DFT results

Calculations on InGaSSe (R3m) with MS2 yield a calculated smallest direct gap of 0.906 eV.
Calculations on an atomically thin sheet of ordered InSe0.5S0.5 (P-3m1) (layer count 2) with DFT-LDA yield a calculated smallest direct gap of 1.135 eV.
When BN (hexagonal (layered), P63/mmc) is measured, the smallest direct gap is 6.42 eV (film, 300 K, photocurrent excitation spectroscopy). With GGA-PBE, we obtain for an atomically thin sheet of boron nitride (BN) (Fmm2) (layer count 4) a calculated smallest direct gap of 4.092 eV.
Calculations on Sn2SiGe3(010) surface (Cm) (H-terminated 8.4 Å slab) with GGA-PBEsol yield a calculated smallest direct gap of 1.126 eV.
In experiments on MgZn2O3 (alloy, P63mc), the band gap is 3.99 eV (film, optical transmission). Calculations on the (100) surface of MgZn2O3 (C2/m) (13.4 Å film) with PBE+D3(BJ) yield a calculated smallest direct gap of 0.605 eV.
Experiment gives bulk CdO (Fm-3m) a smallest direct gap of 2.3 eV (approximate). With HSE, we obtain for zincblende cadmium(II) oxide(110) surface (film thickness 10.9 Å) a calculated smallest direct gap of 1.507 eV.
Calculations on ordered Ga0.6Al0.4P(11-20) surface (R3m) (film thickness 7.7 Å) with r²SCAN yield a calculated smallest direct gap of 1.862 eV.
As measured, MoTe2 (P63/mmc) has a smallest direct gap of 1.06 eV (spectroscopic ellipsometry). Calculations on 2H-molybdenum ditelluride with HSE06@PBE yield a calculated smallest direct gap of 1.464 eV.